Calculations on AgCNSe [Pnnm] (+2.4% biaxial strain in the (010) plane, other dimensions held) with GGA-PBEsol yield a calculated minimum vertical band gap of 1.724 eV.
Calculations on Ba2Ge2AsP3 [C2] (under uniaxial strain of +0.8% in the [001] direction) with HSE yield a calculated minimum vertical band gap of 1.401 eV, an E(ε) − E(0) of 0.398 meV per atom and a uniaxial stress (tension positive) of 0.635 GPa.
Calculations on InGaAl2P2SbAs [Cm] ((010) in-plane biaxial strain of -3%, no out-of-plane cell relaxation) with PBE0 yield a calculated minimum vertical band gap of 1.476 eV.
Experiment gives In6S7 (P21/m) a band gap of 0.93 eV (optical band-edge spectroscopy). Calculations on indium sulfide (In6S7) [P21/m] with mTASK yield a calculated minimum vertical band gap of 0.943 eV.